Within HSE06 hybrid DFT, Te-site Sb (3-fold site) in triclinic Fr$_{2}$Zn$_{2}$Te$_{3}$ (P-1) (1/15 substitution) (remark: doubtful: a missing or small moment may come from starting with too little spin, or none) is found to have a calculated widest gap near the Fermi level of 1.256 eV and a calculated gap between filled and empty levels of 0.000 eV.

In the lab, undoped CuGaO2 (R-3m) shows a band gap of 2.55 eV (powder, optical absorption). Within SG4, Ag substituting for Cu in delafossite CuGaO2 (R-3m) (25% Ag) is found to have a calculated widest gap near the Fermi level of 0.761 eV and a calculated gap between filled and empty levels of 0.761 eV.

Within HISS, a neutral Br vacancy (site 2 of 2) in rhombohedral Na$_{2}$PbMnBr$_{6}$ (R3) (simulation box of 30 atoms) is found to have a calculated widest gap near the Fermi level of 2.428 eV, a calculated gap between filled and empty levels of 1.501 eV, a net spin moment of the cell of 14 μB and a largest spin moment on one atom of 4.690 μB.

Within r2SCAN+D4, La-site Sr (site 3 of 4) in monoclinic lanthanum diphosphide (LaP$_{2}$) (Cc) (1/8 substitution) is found to have a calculated widest gap near the Fermi level of 0.733 eV and a calculated gap between filled and empty levels of 0.000 eV.

A neutral O vacancy (next to 3 Mg and 1 Sn) in Mg4HfSnO8 (F-43m) (28-atom cell) was studied in HSE06 hybrid DFT, where its calculated widest gap near the Fermi level equals 2.907 eV and its calculated gap between filled and empty levels equals 2.907 eV.

Within HSE06 hybrid DFT, Sn-site Mo in rhombohedral SnSb$_{2}$Te$_{4}$ (R-3m) (1/4 substitution) (remark: doubtful: the moment doesn't fit the electron count, so bands are partly filled on this k-mesh) is found to have a calculated widest gap near the Fermi level of 0.432 eV, a calculated gap between filled and empty levels of 0.000 eV, a net spin moment of the cell of 3.234 μB and a largest spin moment on one atom of 2.428 μB.

When undoped Sr3Ti2O7 (layered perovskite, I4/mmm) is measured, the band gap is 3.2 eV. Within HSE06 hybrid DFT, Ti-site Sb in Ruddlesden–Popper Sr$_{3}$Ti$_{2}$O$_{7}$ (1/8 substitution) (remark: doubtful: the run may have ended in a false, metastable or unconverged electronic or spin state) is found to have a calculated widest gap near the Fermi level of 3.350 eV, a net spin moment of the cell of 0.000 μB and a largest spin moment on one atom of 0.000 μB.

Within HISS, Cu3PS4 (Pmn21) is found to have a calculated widest gap near the Fermi level of 2.714 eV and a calculated gap between filled and empty levels of 2.714 eV.

CdHgZnS3 (P1) was studied in rev-vdW-DF2, where its calculated widest gap near the Fermi level equals 0.750 eV and its calculated gap between filled and empty levels equals 0.750 eV.

Within vdW-DF3-opt1, orthorhombic CsLaCdTe$_{3}$ (Cmcm) is found to have a calculated widest gap near the Fermi level of 1.618 eV and a calculated gap between filled and empty levels of 1.618 eV.

orthorhombic ordered Ba$_{0.75}$Ca$_{0.25}$Se (Cmmm) was studied in evGW0@r2SCAN, where its calculated widest gap near the Fermi level equals 3.141 eV and its calculated gap between filled and empty levels equals 3.141 eV.

Experimentally, undoped V2O5 (Pmmn) has an optical gap of 2.31 eV (powder, diffuse reflectance). Vanadium-site Re in B-vanadium pentoxide (1/8 substitution) was studied in AM05+U, where its calculated widest gap near the Fermi level equals 0.630 eV and its calculated gap between filled and empty levels equals 0.439 eV.